Calculated properties

PET-OMAD-S+D3(BJ) (machine-learned potential) predicts that HfGeO4 [I41/a] (+1.5% biaxial strain in the (001) plane) has an E_strain of 6.794 meV atom⁻¹ and a mean biaxial stress (tension positive) of 7.075 GPa. GGA-PBEsol gives MoVLa2N4 [P-6m2] (+3% isotropic strain within the (0001) plane) an a of 3.158 Å, a lattice parameter c of 11.59 Å, a density of 7.978 g/cc, an avg. NN distance r_NN of 2.238 Å, a shortest center-to-vertex distance in the N coordination polyhedron of 2.145 Å and a longest N–X distance (X = first-shell neighbor) of 2.568 Å. r²SCAN predicts that CaMn2Sb2 [P-3m1] has a magnetic moment of 0.0 μB per atom. r²SCAN predicts that Zn4SiGe3N8 [P1] (-2.4% uniaxial strain along [010]) has a longest Si–X distance (X = first-shell neighbor) of 1.772 Å and a mean lateral strain ε_lat of 0.595 %. When AlN (F-43m) is measured, the highest zone-centre phonon is 646 cm⁻¹ (film, infrared spectroscopic ellipsometry). GGA-PBEsol predicts that wurtzite AlN [P63mc] (+1.5% biaxial strain in the (0001) plane) (remark: without LO-TO splitting) has a highest-frequency Γ mode without LO–TO splitting of 701 1/cm. MACE-MPA-0 (machine-learned potential) predicts that CuTi [Pmma] has a frequency of the lowest Γ-point optical mode (negative values denote imaginary frequencies) of 86.19 1/cm. r²SCAN gives MgZn3O4 [Pm] an E − E(Cc ordering) of -0.146 meV atom⁻¹. TPSS predicts that GeSiO4 [P21] (-1.2% biaxial strain in the (100) plane) has a hole effective mass (harmonic mean over directions) of 2.801 m0. rSCAN gives PtCo2Fe2 [I4mm] (remark: doubtful: it includes the strain energy of another functional's geometry) an E_f of -0.1 eV/atom. PBE+D3(BJ) predicts that WReSnSe6 [Cm] has a cell volume per atom of 21 Å³/atom. SevenNet-l3i5 (machine-learned potential) predicts that CuPtNb2 [P4/mmm] has a second-order elastic constant C44 of 58.67 GPa and a ν (Hill average) of 0.415. GGA-PBE predicts that Fe2Ni [I4/mmm] has an average DOS within approximately ±0.2 eV of the Fermi level of 0.805 states/eV per atom, an average band velocity magnitude at E_F of 3.582 10⁵ m/s, a near-E_F spin polarization of -40.16 % and a maximum local spin moment of 2.545 μB. GGA-PBE predicts that In3AlP3As [P1] (remark: doubtful: it includes the strain energy of another functional's geometry) has an E − E(Cm ordering) of -0.063 meV atom⁻¹. PBE+U predicts that Ti3HfO8 [P2/m] (-1.5% isotropic strain within the (100) plane) has a hole effective mass (harmonic mean over directions) of 2.475 m0. r2SCAN+SOC predicts that Hg2La [P6/mmm] has an average DOS within approximately ±0.2 eV of the Fermi level of 0.728 states/eV per atom and an average band velocity magnitude at E_F of 5.029 10⁵ m/s. GGA-PBE predicts that Sn2Rb2H5Br [P4/mmm] (remark: doubtful) has an average DOS within approximately ±0.2 eV of the Fermi level of 0.069 states/eV per atom. PBE+D3(BJ) predicts that γ-InSe has a cell volume per atom of 29 Å³/atom. MACE-MPA-0 (machine-learned potential) predicts that Mg3CdS2Se2 [P3m1] (at p = 8 GPa) has a second-order elastic constant C11 of 87.55 GPa, a second-order elastic constant C12 of 76.96 GPa, a second-order elastic constant C13 of 63.55 GPa, a second-order elastic constant C33 of 101.6 GPa and a second-order elastic constant C44 of 1.95 GPa. GGA-PBE predicts that Al2CoLa [Cmmm] (+3% isotropic strain within the (001) plane) has an average DOS within approximately ±0.2 eV of the Fermi level of 0.884 states/eV per atom, an E_strain of 8.340 meV atom⁻¹ and a mean biaxial stress (tension positive) of 2.132 GPa. GGA-PBE predicts that NbTaNa2O6 [R-3] has a density of 5.662 g/cc, an avg. NN distance r_NN of 2.085 Å, an a of 5.549 Å, a lattice parameter c of 13.72 Å and an average Na-site bond length (3 nearest neighbors) of 2.445 Å. GGA-PBEsol predicts that InScGa2O6 [R3] (-2% isotropic strain within the (0001) plane) has an E_strain of 10.76 meV atom⁻¹ and a mean biaxial stress (tension positive) of -8.064 GPa. GGA-PBE predicts that V2LiO4 [P2_1/m] (under uniaxial strain of -3% in the [001] direction) has a magnetic moment of 0.4 μB per atom. In experiments on unstrained TiBaO3 (tetragonal, P4mm), the smallest direct gap is 3.05 eV (single crystal, 298 K, from k^2 extrapolation, optical absorption edge). GW (G₀W₀@PBEsol) gives tetragonal perovskite TiBaO3 (under uniaxial strain of -1% in the [001] direction) a calculated min. direct gap of 3.708 eV. PBE+D3(BJ) predicts that BiSbSeTe2 [P2_1/m] (under uniaxial strain of +2.4% in the [100] direction) has a longest Te–X distance (X = first-shell neighbor) of 3.102 Å and a mean lateral strain ε_lat of -0.782 %. SevenNet-l3i5 (machine-learned potential) gives InTlSSe [R3m] a frequency of the lowest Γ-point optical mode (negative values denote imaginary frequencies) of 41.27 1/cm. SevenNet-0 (machine-learned potential) gives ZnSnO2 [P4mm] (remark: doubtful: it includes the strain energy of another functional's geometry) an E_f of -1.2 eV/atom. GGA-PBE gives Co6LiB4 [P-6m2] a density of 7.061 g/cc, an avg. NN distance r_NN of 2.094 Å, an a of 6.522 Å, a lattice parameter c of 2.577 Å and a mean first-shell distance at the B site of 2.108 Å. GGA-PBEsol predicts that Ti2Hf3Nb2C7 [Imm2] (-0.75% biaxial strain in the (001) plane) has an a of 3.143 Å, a b-axis lattice constant of 4.448 Å, a lattice parameter c of 22.21 Å, a density of 9.638 g/cc, an avg. NN distance r_NN of 2.202 Å and a shortest center-to-vertex distance in the C coordination polyhedron of 2.158 Å. Experiment gives CdS (P63mc) a band gap of 2.5 eV (wurtzite). WC gives wurtzite CdS [P6_3mc] a calculated min. direct gap of 0.966 eV. PET-OMat-S (machine-learned potential) gives Au2Cs2Br5Cl [Fmm2] (+3% isotropic strain within the (001) plane) an E_strain of 4.169 meV atom⁻¹ and a mean biaxial stress (tension positive) of 0.540 GPa. GGA-PBE predicts that MoHfO5 [Pm] (under uniaxial strain of -1.5% in the [100] direction) has an a of 3.905 Å, a b-axis lattice constant of 3.799 Å, a lattice parameter c of 6.609 Å, a density of 6.078 g/cc, an avg. NN distance r_NN of 1.891 Å and a shortest center-to-vertex distance in the Mo coordination polyhedron of 1.772 Å. Measurements on VO2 (P21/c) find a volume of 9.79 Å³/atom (diffraction). GGA-PBE predicts that VO2 [Pmc21] (remark: not the ground state) has a cell volume per atom of 11 Å³/atom.